Calculated properties

hexagonal close-packed Ni, (10-10) plane strained biaxially by -1% by PBEsol (remark: without LO-TO splitting) => ω<sub>max</sub>(Γ) 317 1/cm
orthorhombic ordered MgS<sub>0.6</sub>Se<sub>0.4</sub> (space group Immm) by PET-MAD-S 1.6 (machine-learned potential) (remark: without LO-TO splitting) => ω<sub>max</sub>(Γ) 340 1/cm
monoclinic GeHf<sub>2</sub>Ru (space group P2<sub>1</sub>/m) by SevenNet-0 (machine-learned potential) (remark: without LO-TO splitting) => ω<sub>max</sub>(Γ) 213 1/cm
monoclinic Al<sub>2</sub>Ba<sub>3</sub>In<sub>4</sub> (space group C2/m) by PBEsol (remark: without LO-TO splitting) => ω<sub>max</sub>(Γ) 244 1/cm
tetragonal AlNTa (space group P4/nmm) by PET-OMat-S (machine-learned potential) (remark: without LO-TO splitting) => ω<sub>max</sub>(Γ) 635 1/cm
trigonal Ge<sub>2</sub>PbS<sub>3</sub> (space group P-3m1) by LDA (remark: without LO-TO splitting) => ω<sub>max</sub>(Γ) 258 1/cm
monoclinic C<sub>32</sub>H<sub>16</sub>O<sub>6</sub> (space group P2<sub>1</sub>/c), under an applied pressure of 1 GPa by r²SCAN+D3(BJ) (remark: without LO-TO splitting) => ω<sub>max</sub>(Γ) 3234 1/cm
CuC2N3 (space group Cmcm) by PET-MAD-S 1.6+D3(BJ) (machine-learned potential) (remark: without LO-TO splitting) => ω<sub>max</sub>(Γ) 2334 1/cm; vs measured: highest zone-centre phonon = 2294 cm⁻¹ (powder, Raman and infrared spectroscopy)